Simulation summary

PET-OMAD-S (machine-learned potential) run on InGaPAs (P3m1, trigonal), at 2 gigapascals (remark: without LO-TO splitting) finished: maximum zone-center phonon frequency (no LO-TO splitting) = 322 cm^-1
PET-OMAD-S+D3(BJ) (machine-learned potential) run on HfPtS4 (P2/m, monoclinic), ε_biax = +2% in the (100) plane, all other strains zero finished: ΔE vs. the undeformed cell = 7.486 meV atom⁻¹, mean in-plane stress σ∥ (positive = tensile) = 3.093 GPa
DFT-PBEsol run on FeCl2 (R-3m, rhombohedral), +1.5% (0001) biaxial strain finished: total magnetic moment per atom = 1.33 μB per atom; vs experimental value: unstrained FeCl2 (R-3m): saturation moment per atom 1.467 μB (single crystal, in a saturating field, 4.2 K, saturation magnetisation above the metamagnetic transition)
PBE+D3(BJ) run on Li6S2HI (C2, monoclinic) finished: theoretical band gap = 3.12 eV
PBE+D3(BJ) run on SiS2 (P21/c, monoclinic) finished: relative energy E_rel (reference: Ibam structure) = -9.73 meV atom⁻¹
PET-OMat-S (machine-learned potential) run on cubic BaFeO3 (Pm-3m, cubic) finished: G_VRH = 76.11 GPa, Young's modulus (Voigt–Reuss–Hill average) = 188.1 GPa, elastic stiffness c11 = 199.2 GPa, elastic stiffness c12 = 78.11 GPa, elastic stiffness c44 = 88.72 GPa, Poisson's ratio (Voigt–Reuss–Hill average) = 0.235
RPBE run on CaFe4Sb12 (Im-3), on the lattice of SrFe4Sb12 finished: max. atomic spin moment ms = 0.676 μB
MACE-MPA-0 (machine-learned potential) run on ordered ZrS1.5Se0.5 (Imm2, orthorhombic) finished: formation enthalpy = -1.46 eV atom⁻¹
DFT-PBEsol run on Mn2Fe2N (Cmmm, orthorhombic) finished: D(E) averaged from about 0.2 eV below to about 0.2 eV above EF = 1.175 states/eV per atom, spin polarisation in the vicinity of the Fermi level = 1.36 %, max. atomic spin moment ms = 1.839 μB
PBE+D3(BJ) run on PtS2 (P-3m1, trigonal) finished: a = 3.584 Å, lattice parameter c = 4.658 Å, ρ = 8.309 g/cc, mean nearest-neighbour distance = 2.395 Å, minimum first-shell distance around Pt = 2.395 Å, d_max from Pt to its first coordination shell = 2.395 Å; vs experimental value: a = 3.542, c = 5.043 Å (CdI2 type, single crystal), density 7.83 g/cm³
rVV10 run on SnBiSbTe4 (R3m) finished: a = 4.475 Å, lattice parameter c = 42.10 Å, ρ = 6.550 g/cc, mean nearest-neighbour distance = 3.143 Å
DFT-PBEsol run on In2GaP3 (P3m1, trigonal) finished: elastic stiffness c33 = 140.8 GPa, elastic stiffness c44 = 32.27 GPa, Poisson's ratio (Voigt–Reuss–Hill average) = 0.279, Vickers hardness predicted by an empirical model = 5.522 GPa, speed of sound (longitudinal, polycrystalline) = 5.095 km s⁻¹, aggregate shear-wave velocity VS = 2.820 km s⁻¹